In experiments on HoNiSb (F-43m), a = 6.29 Å (diffraction). Within HSE06+D3, half-Heusler HoNiSb is found to have an a of 6.176 Å.

In experiments on SrTe (Fm-3m), a = 6.66 Å (NaCl type, 298 K). Within OFR2, rock salt strontium telluride is found to have an a of 6.622 Å.

Experiment gives Cs2AgBiCl6 (Fm-3m) a = 10.793 Å (cubic double perovskite, single crystal, 298 K, single-crystal X-ray diffraction). cesium silver bismuth chloride double perovskite was studied in PBE0, where its a equals 10.898 Å.

Within r2SCAN, Ba2ZnV2O8 in P21/c is found to have an a of 7.943 Å, a b of 16.186 Å and a unit cell dimension c of 6.153 Å.

In the lab, SrSe (Fm-3m) shows a = 6.246 Å (rock salt). Within PBE+D3, rock salt strontium selenide in Fm-3m is found to have an a of 6.213 Å.

Experiment gives GdRh2 (Fd-3m) a = 7.525 Å (MgCu2 type). Within HSE06, cubic Laves phase GdRh2 is found to have an a of 7.508 Å.

In experiments on Sc (P63/mmc), a = 3.309, c = 5.268 Å (α, 298 K). hcp scandium was studied in PBE, where its a equals 3.320 Å and its unit cell dimension c equals 5.162 Å.

As measured, Ru2MnGe (Fm-3m) has a = 5.985 Å (L21, 298 K). Within AM05, full-Heusler Ru2MnGe is found to have an a of 5.918 Å.

As measured, BaZnOS (Cmcm) has a = 3.962, b = 12.854, c = 6.117 Å (240 K, diffraction, on the paper's own axes). Within PBE, BaZnOS (barium zinc oxysulfide) in Cmcm is found to have an a of 3.975 Å, a b of 13.029 Å and a unit cell dimension c of 6.168 Å.

Experiment gives Cs2CdGe3Se8 (P212121) a = 7.705, b = 12.682, c = 17.821 Å (293 K, diffraction, on the paper's own axes). Cs2CdGe3Se8 in P212121 was studied in vdW-DF2, where its a equals 8.010 Å, its b equals 13.209 Å and its unit cell dimension c equals 18.630 Å.

In experiments on CaCl2 (Pnnm), a = 6.24, c = 4.2 Å (on the paper's own axes). orthorhombic calcium chloride in Pnnm was studied in r²SCAN-L, where its a equals 6.187 Å, its b equals 6.465 Å and its unit cell dimension c equals 4.128 Å.

Experiment gives CaMg2Bi2 (P-3m1) a = 4.733, c = 7.678 Å (CaAl2Si2 type, trigonal, 300 K, neutron powder diffraction). Within PBE+D3, CaMg2Bi2 in P-3m1 is found to have an a of 4.715 Å and a unit cell dimension c of 7.570 Å.

Measurements on CaZnOS (P63mc) find a = 3.757, c = 11.404 Å. CaZnOS in P63mc was studied in vdW-DF2, where its a equals 3.825 Å and its unit cell dimension c equals 11.747 Å.

Experimentally, OsTe2 (Pa-3) has a = 6.38 Å (C2 (pyrite type), diffraction). Within RPBE, pyrite-type osmium ditelluride is found to have an a of 6.507 Å.

In experiments on VOCl (Pmmn), a = 3.295 Å (powder X-ray Rietveld refinement, on the paper's own axes). Within PBEsol, VOCl in Pmmn is found to have an a of 3.155 Å and a unit cell dimension c of 7.983 Å.

In experiments on KCuF3 (I4/mcm), a = 5.855, c = 7.846 Å (tetragonal perovskite, 295 K). perovskite potassium copper fluoride in I4/mcm was studied in r²SCAN+D3, where its a equals 5.789 Å and its unit cell dimension c equals 7.796 Å.

When Mn5Si3 (P63/mcm) is measured, a = 6.912, c = 4.812 Å. D8₈ Mn5Si3 was studied in MS2, where its a equals 6.795 Å and its unit cell dimension c equals 4.692 Å.

In the lab, LaSe (Fm-3m) shows a = 6.063 Å (X-ray diffraction). rock salt lanthanum monoselenide in Fm-3m was studied in B3LYP, where its a equals 6.173 Å.

In the lab, Ce2O3 (P-3m1) shows a = 3.88, c = 6.06 Å (D5_2 type, trigonal). Within optB88-vdW, Ce2O3 in P-3m1 is found to have an a of 3.842 Å and a unit cell dimension c of 6.027 Å.

Experiment gives FeCl2 (R-3m) a = 3.579 Å (CdCl2 type). lawrencite (FeCl2) in R-3m was studied in r²SCAN+rVV10, where its a equals 3.546 Å and its unit cell dimension c equals 17.450 Å.

Within BLYP, Ti3O5(OH)2 in C2/m is found to have an a of 16.703 Å, a b of 3.778 Å, a unit cell dimension c of 9.674 Å and a lattice parameter β of 99.96 degrees.

Experiment gives Bi2Ga4O9 (Pbam) a = 7.93, b = 8.305, c = 5.898 Å (300 K, diffraction, on the paper's own axes). Within B3LYP, mullite-type Bi2Ga4O9 is found to have an a of 8.079 Å, a b of 8.432 Å and a unit cell dimension c of 5.973 Å.

Experimentally, ZrAl2 (P63/mmc) has a = 5.282, c = 8.748 Å (Zn2Mg type). Within r2SCAN, C14 zirconium dialuminide is found to have an a of 5.278 Å and a unit cell dimension c of 8.731 Å.

In the lab, Ti2AlN (P63/mmc) shows a = 2.99, c = 13.61 Å. Within rVV10, H-phase Ti2AlN is found to have an a of 3.002 Å and a unit cell dimension c of 13.663 Å.

Measurements on VAl3 (I4/mmm) find a = 3.78, c = 8.33 Å (D0_22). Within LAK, D022 vanadium trialuminide is found to have an a of 3.759 Å and a unit cell dimension c of 8.269 Å.

As measured, ZnSeO3 (Pbca) has a = 6.225, b = 11.976, c = 7.188 Å (diffraction, on the paper's own axes). Within r²SCAN+rVV10, ZnSeO3 (zinc selenite) in Pbca is found to have an a of 6.177 Å, a b of 11.999 Å and a unit cell dimension c of 7.091 Å.

When Mg2SiO4 (Pnma) is measured, a = 10.198, b = 5.983, c = 4.753 Å (neutron powder diffraction, on the paper's own axes). forsterite (magnesium orthosilicate) in Pnma was studied in r²SCAN+D3, where its a equals 10.126 Å, its b equals 5.948 Å and its unit cell dimension c equals 4.738 Å.

Experimentally, BaBr2 (Pnma) has a = 8.276, b = 4.956, c = 9.919 Å (diffraction, on the paper's own axes). orthorhombic barium bromide in Pnma was studied in HSE06+D3, where its a equals 8.167 Å, its b equals 4.890 Å and its unit cell dimension c equals 9.833 Å.

When La3S4 (I-43d) is measured, a = 8.7 Å (diffraction). Within rVV10, La3S4 in I-43d is found to have an a of 8.813 Å.

CuHg(SeO3)2 in P21/c was studied in r²SCANh, where its a equals 7.551 Å, its b equals 10.460 Å, its unit cell dimension c equals 7.487 Å and its lattice parameter β equals 94.88 degrees.

Experimentally, AuSn4 (Ccce) has a = 6.516 Å (298 K, Bond X-ray diffractometry, on the paper's own axes). Within r²SCAN+D3, η-AuSn4 in Ccce is found to have an a of 6.533 Å, a b of 11.772 Å and a unit cell dimension c of 6.493 Å.

Experiment gives TiBr4 (Pa-3) a = 11.3 Å (cubic, X-ray diffraction). Within r2SCAN, TiBr4 in Pa-3 is found to have an a of 11.584 Å.